DFT results

[r2SCAN meta-GGA] Fe2Co13 (C2/m): enthalpy of formation = -0.01 eV/atom
[r²SCAN0] Ca26HgO27 (Fm-3m): enthalpy of formation = -3.10 eV/atom
[HSE06 hybrid DFT] Pr3Re2O9 (P-1): enthalpy of formation = -2.63 eV/atom
[r2SCAN meta-GGA] ZrCoCd (Cmcm): enthalpy of formation = -0.20 eV/atom
[r2SCAN meta-GGA] MoNi5 (P-62m): enthalpy of formation = 0.01 eV/atom
[HSE06 hybrid DFT] Al2VO5 (Cmcm): enthalpy of formation = -2.92 eV/atom
[r2SCAN meta-GGA] Ag2BeSiS4 (I-42m): enthalpy of formation = -0.60 eV/atom
[r²SCAN+rVV10] tetragonal SiS2 (I-42d): enthalpy of formation = -0.75 eV/atom [expt.: SiS2 (Ibam): formation enthalpy = -250 kJ/mol (298 K, thermochemical tables)]
[r2SCAN meta-GGA] La3Ag5Zn6 (Immm): enthalpy of formation = -0.28 eV/atom
[HSE06 hybrid DFT] Ca23Ge4SbO32 (Amm2): enthalpy of formation = -2.66 eV/atom
[r²SCAN+rVV10] K2TeOF4 (Cmcm): enthalpy of formation = -2.48 eV/atom
[r²SCAN+U] Li16Mn7TiTe8O48 (R3): enthalpy of formation = -1.81 eV/atom
[r2SCAN meta-GGA] Sr3Sb2Te2S4 (R-3m): enthalpy of formation = -1.40 eV/atom
[r2SCAN meta-GGA] Cu2CdSiTeS3 (Cm): enthalpy of formation = -0.51 eV/atom
[r2SCAN meta-GGA] α-diplatinum silicide: enthalpy of formation = -0.77 eV/atom [expt.: formation enthalpy = -213 kJ/mol (298 K)]
[r2SCAN meta-GGA] BaRu2Ga2B (P4/mmm): enthalpy of formation = -0.47 eV/atom
[r2SCAN meta-GGA] Rb2NiO2 (I4/mmm): enthalpy of formation = -1.30 eV/atom
[r2SCAN meta-GGA] Hf7As4 (C2/m): enthalpy of formation = -0.95 eV/atom
[HSE06 hybrid DFT] SrMgP2O7 (strontium magnesium pyrophosphate) (P2_1/c): enthalpy of formation = -2.80 eV/atom
[r2SCAN meta-GGA] Ca2MgTeO6 (C2/m): enthalpy of formation = -2.53 eV/atom
[r2SCAN meta-GGA] Co3Ga (Fm-3m): enthalpy of formation = -0.08 eV/atom
[r²SCANh] InTi8Nb8Sb7O48 (P1): enthalpy of formation = -2.65 eV/atom
[r2SCAN meta-GGA] Sc2NbCrC3 (C2/m): enthalpy of formation = -0.51 eV/atom
[r²SCAN+U+rVV10] Zr2WO6 (C2/m): enthalpy of formation = -3.02 eV/atom